Simulation summary

1. In2BP3O12 in P63/m: HSEsol calculated bandgap energy 6.19 eV
2. orthorhombic Ca2Ge, on the r2SCAN structure: B3LYP calculated bandgap energy 1.25 eV
3. BaCrO4 in Pnma, No. 62, on the r2SCAN structure: r2SCANh calculated bandgap energy 4.08 eV [experiment: band gap 2.6 eV]
4. Ca10Ge16B6O51 in Pba2, No. 32, on the r2SCAN structure: G0W0 from r2SCAN, plus r2SCAN's shift by spin-orbit coupling calculated bandgap energy 6.13 eV
5. ZnTe in F-43m, No. 216, on the r2SCAN+rVV10 structure: PBE0 calculated bandgap energy 2.93 eV [experiment: band gap 2.26 eV]
6. Ba3InS4Cl in I4/mcm, on the r2SCAN+rVV10 structure: CAM-B3LYP calculated bandgap energy 6.73 eV
7. tetragonal PbTiO3 in P4mm, on the r2SCAN structure: PBEsol with its own U and V calculated bandgap energy 2.57 eV
8. ilmenite CoTiO3: r2SCAN0 calculated bandgap energy 4.94 eV [experiment: band gap 2.28 eV]